Computed values

Crystal & Symmetry & System & Functional & Result & lab value \\
\hline
LaNiO$_3$ & Pm-3m, cubic & - & rSCAN & DOS near E$_F$ (about ±0.2 eV) 0.235 states/eV per atom & - \\
PtCuAl2 & P2/m & -1.5% biaxial strain in the (001) plane & PW91 & DOS near E$_F$ (about ±0.2 eV) 0.331 states/eV per atom; Fermi-surface average of v$_F$ 7.221 10⁵ m/s & - \\
PbSnHfRuO$_6$ & F-43m, cubic & - & DFT-PBE & DOS near E$_F$ (about ±0.2 eV) 0.295 states/eV per atom; largest single-site spin moment (m$_{max}$) 1.299 μ_B & - \\
Ga$_4$As$_3$Bi & Pmm2, orthorhombic & under biaxial strain of -1.5% in the (001) plane & LAK & DOS near E$_F$ (about ±0.2 eV) 0.005 states/eV per atom & - \\
GdCuZn & Imm2, orthorhombic & - & DFT (LDA) & DOS near E$_F$ (about ±0.2 eV) 0.895 states/eV per atom; spin polarisation in the vicinity of the Fermi level -6.10 %; largest single-site spin moment (m$_{max}$) 6.937 μ_B & - \\
VPtSe4 & P2/m, monoclinic & at the lattice parameters of VPtS4 & DFT (LDA) & DOS near E$_F$ (about ±0.2 eV) 0.537 states/eV per atom; spin polarisation in the vicinity of the Fermi level 52.60 %; largest single-site spin moment (m$_{max}$) 1.005 μ_B & - \\
Sr$_2$MoMnO$_6$ & P4/mmm, tetragonal & - & DFT (LDA) & DOS near E$_F$ (about ±0.2 eV) 0.264 states/eV per atom; spin polarisation in the vicinity of the Fermi level -1.70 %; largest single-site spin moment (m$_{max}$) 2.425 μ_B & Sr2MoMnO6 (P21/c): ordered moment 4.17 μB (for Mn, 1.8 K, neutron powder diffraction) \\
SrTl & Pm-3m, cubic & - & PW91 & DOS near E$_F$ (about ±0.2 eV) 0.589 states/eV per atom; Fermi-surface average of v$_F$ 7.717 10⁵ m/s & - \\